mBJ predicts that Cu2ScLuO2Se2 (space group P4mm, no. 99) (ε_[110] = -1.5%, uniaxial) has a median of the optical transition energies of 5.970 eV.

PET-OMat-S (machine-learned potential) gives Fe3GeN (space group Cmcm, no. 63) a modulus of rigidity (Hill average) of 62.31 GPa, an isotropic Young's modulus in the Voigt–Reuss–Hill (VRH) scheme of 161.4 GPa, a ν_VRH of 0.295, a polycrystalline longitudinal sound velocity of 5.187 km s⁻¹, a polycrystalline transverse sound velocity of 2.795 km s⁻¹ and a Debye temperature from elastic wave velocities of 423.1 K.

GGA-PBEsol predicts that Hf7Ta (space group I4/mmm, no. 139) has a lowest ω_opt(Γ) (< 0 if imaginary) of -34.19 cm-1.

GGA-PBEsol predicts that strontium hexafluoroplumbate (space group R-3, no. 148) has an elastic constant C33 of 118.8 GPa, an elastic constant C44 of 11.12 GPa, a polycrystalline longitudinal sound velocity of 3.379 km s⁻¹, a polycrystalline transverse sound velocity of 1.734 km s⁻¹ and a Debye temperature from elastic wave velocities of 242.7 K.

r²SCAN predicts that GeSnC (space group Imma, no. 74) has a theoretical density of 5.552 g/cm3 and an average nearest-neighbor distance of 2.039 Å.

vdW-DF-cx gives 3R-NbS2 (space group R3m) (at 1 GPa) a mean atomic volume of 18.5 Å³/atom.

DFT-LDA predicts that BiSb3P4Te4 (space group P1) has a modulus of rigidity (Hill average) of 12.37 GPa, an isotropic Young's modulus in the Voigt–Reuss–Hill (VRH) scheme of 31.38 GPa and a ν_VRH of 0.269.

evGW0@PBEsol predicts that Tl5Br4I (space group C2/m, no. 12) (+1.5% equibiaxial strain in (001)) has a calculated electronic band gap of 3.17 eV.

GGA-PBEsol predicts that NbTaSc2O8 (space group Pnc2, no. 30) (P = 8 GPa) (remark: doubtful) has a hole effective mass (harmonic mean over directions) of 0.871 mₑ.

r²SCAN predicts that NiSr2O3Cl (space group P4/nmm, no. 129) has a unit cell dimension a of 3.823 Å, a cell length c of 14.64 Å, a theoretical density of 4.926 g/cm3 and an average nearest-neighbor distance of 2.232 Å. In experiments on NiSr2O3Cl (P4/nmm), a = 3.839, c = 14.364 Å (4 K, neutron powder diffraction).

HSE06+D3 gives C6H10O6 (space group C2, no. 5) (P = 2 GPa) a distance from hydrogen to the furthest atom in its first coordination sphere of 1.098 Å and a relative volume change of -8.634 %.

rVV10 gives Zr3Se2Te4 (space group P-3m1, no. 164) a bulk modulus of 31 GPa.

HSE gives PbV (space group P213, no. 198) a formation enthalpy of 0.54 eV per atom.

rev-vdW-DF2 predicts that GePtS3Se (space group Pm, no. 6) (remark: without LO-TO splitting) has a highest Γ-point phonon frequency of 334 cm-1.

PBEsol+D3(BJ) gives La2Na2SbCl5 (space group I4/mmm, no. 139) (P = 0.5 GPa) a calculated electronic band gap of 0.00 eV.

HSE predicts that Sr2SiGeH12 (space group R-3m, no. 166) ((0001)-plane biaxial strain: +2.4%, cell clamped out of plane) has a calculated direct band gap of 3.133 eV, a total energy per atom referenced to zero strain of 2.656 meV per atom and a mean in-plane stress (negative in compression) of 1.851 GPa.

DFT-LDA predicts that Al2GaScO6 (space group P-3m1, no. 164) has a formation enthalpy of -3.17 eV per atom.

SG4 gives Nb2Pb3O8 (space group R-3m, no. 166) a mean atomic volume of 15.9 Å³/atom.

HSE predicts that ScCdPS (space group R3m, no. 160) has a mean atomic volume of 25.7 Å³/atom.

HSE06+D3 predicts that C4H9NS3 (space group P212121, no. 19) has a mean atomic volume of 12.1 Å³/atom.

PBEsol+DMFT predicts that C5H10N2NiO8 (space group P-1, no. 2) (P = 2 GPa) has a maximum long-time d-shell magnetic moment in the paramagnetic phase of 1.856 Bohr magnetons and a largest unscreened (instantaneous) d-shell local moment of 1.896 Bohr magnetons.

HSE gives ZrTaNb6 (space group Amm2) a mean atomic volume of 18.4 Å³/atom.

SevenNet-0 (machine-learned potential) gives TlCs2As (space group Amm2, no. 38) (remark: doubtful: it relaxed to a cell whose proportions differ from the given one's by over 8%) a bulk modulus of 10 GPa.

DFT-LDA predicts that AlMoNb2 (space group Fm-3m, no. 225) has a DOS within ~0.4 eV of EF of 0.912 states/eV per atom.